{"formula": "monoclinic Li3SbNi2O6", "sg": "#15", "observed": "Li3SbNi2O6 (C2/m): ordered moment 1.62 μB (for Ni, at a low temperature, by neutron diffraction, on a powder)", "xc": "DFT (PBE)", "largest local spin magnetic moment μ_spin [Bohr magnetons]": 1.534}
{"formula": "monoclinic Na4FeO3", "sg": "#9", "case": "+2% strain along [001], no Poisson relaxation", "xc": "DFT (PBEsol)", "largest local spin magnetic moment μ_spin [Bohr magnetons]": 3.027, "strain energy Es [meV/atom]": 1.258, "applied uniaxial stress (σ > 0 for tension) [GPa]": 1.354}
{"formula": "monoclinic Sr5CoSn3O12", "sg": "#8", "xc": "r2SCAN meta-GGA", "largest local spin magnetic moment μ_spin [Bohr magnetons]": 2.520}
{"formula": "orthorhombic Co2AlO4", "sg": "#74", "xc": "r2SCAN meta-GGA", "largest local spin magnetic moment μ_spin [Bohr magnetons]": 2.620}
{"formula": "hexagonal manganese sulfide", "sg": "#194", "case": "lattice fixed to that of MnSe", "observed": "unstrained MnS (α, Fm-3m): ordered moment 5 μB (for Mn, low temperature, neutron diffraction)", "xc": "SCAN", "remark": "doubtful: it relaxed to a cell whose proportions differ from the given one's by over 8%", "largest local spin magnetic moment μ_spin [Bohr magnetons]": 4.535}
{"formula": "rhombohedral Sr2LaRuO6", "sg": "#148", "case": "ε_biax = -1.5% in the (11-20) plane", "xc": "vdW-DF", "largest local spin magnetic moment μ_spin [Bohr magnetons]": 1.931}
{"formula": "monoclinic Co2WMoO8", "sg": "#12", "xc": "PBE+U", "largest local spin magnetic moment μ_spin [Bohr magnetons]": 2.740}
{"formula": "monoclinic Li5NiSi2O8", "sg": "#5", "xc": "r2SCAN meta-GGA", "largest local spin magnetic moment μ_spin [Bohr magnetons]": 1.960}
{"formula": "cubic Ca2NiWO6", "sg": "#225", "case": "lattice fixed to that of Sr2NiWO6", "observed": "Ca2NiWO6 (P21/c): ordered moment 1.94 μB (for Ni, at 10 K, by neutron diffraction, on a powder)", "xc": "LDA+U", "largest local spin magnetic moment μ_spin [Bohr magnetons]": 1.669}
{"formula": "rhombohedral Li8VO6", "sg": "#148", "xc": "r2SCAN meta-GGA", "largest local spin magnetic moment μ_spin [Bohr magnetons]": 1.014}
{"formula": "orthorhombic Na2VO3", "sg": "#36", "xc": "DFT (PBEsol)", "largest local spin magnetic moment μ_spin [Bohr magnetons]": 0.883}
{"formula": "rhombohedral Mo3IrO8", "sg": "#148", "xc": "HSE06 hybrid DFT", "largest local spin magnetic moment μ_spin [Bohr magnetons]": 1.105}
{"formula": "CaTi2S4", "sg": "Fd-3m", "xc": "DFT (PBEsol)", "largest local spin magnetic moment μ_spin [Bohr magnetons]": 0.623, "E − E(P2/m) [meV/atom]": 209.2}
{"formula": "HfVO4", "sg": "Cmmm", "xc": "PBE+U", "largest local spin magnetic moment μ_spin [Bohr magnetons]": 1.032}
{"formula": "orthorhombic Li2CoCl4", "sg": "#65", "case": "under uniaxial strain of +1.6% in the [100] direction", "observed": "unstrained Li2CoCl4 (low temperature orthorhombic, Cmmm): ordered moment 2.19 μB (for Co, 3.5 K, neutron powder diffraction)", "xc": "PBE0", "largest local spin magnetic moment μ_spin [Bohr magnetons]": 2.658}
{"formula": "CaMn2Ta2O9", "sg": "Cmc21", "xc": "r2SCAN meta-GGA", "largest local spin magnetic moment μ_spin [Bohr magnetons]": 3.790}
{"formula": "rhombohedral ZnBi2MnO6", "sg": "#146", "xc": "r2SCAN meta-GGA", "largest local spin magnetic moment μ_spin [Bohr magnetons]": 2.890}
{"formula": "hexagonal Eu2AgCuSb2", "sg": "#187", "xc": "SCAN", "largest local spin magnetic moment μ_spin [Bohr magnetons]": 6.627}
{"formula": "rhombohedral LiMnF3", "sg": "#148", "xc": "DFT (PBE)", "remark": "not the ground state", "largest local spin magnetic moment μ_spin [Bohr magnetons]": 4.556, "E − E(Pccn) [meV/atom]": 15.07}
{"formula": "hexagonal MnMoN2", "sg": "#187", "xc": "r2SCAN meta-GGA", "largest local spin magnetic moment μ_spin [Bohr magnetons]": 4.024}
{"formula": "rhombohedral BiMn2AsO6", "sg": "#146", "xc": "DFT (PBE)", "largest local spin magnetic moment μ_spin [Bohr magnetons]": 3.706}
{"formula": "monoclinic Tl2FeNiO4", "sg": "#15", "xc": "PBE+U", "largest local spin magnetic moment μ_spin [Bohr magnetons]": 3.710}
{"formula": "Sr2NiMoO6", "sg": "Fm-3m", "case": "+2% biaxial strain in the (001) plane", "observed": "unstrained Sr2NiMoO6 (I4/m): ordered moment 1.92 μB (for Ni, 2 K, neutron powder diffraction)", "xc": "DFT-LDA", "largest local spin magnetic moment μ_spin [Bohr magnetons]": 1.542}
{"formula": "monoclinic H4MnO2BrCl", "sg": "#8", "case": "under uniaxial strain of +1.5% in the [010] direction", "xc": "DFT (PBE)", "largest local spin magnetic moment μ_spin [Bohr magnetons]": 4.122}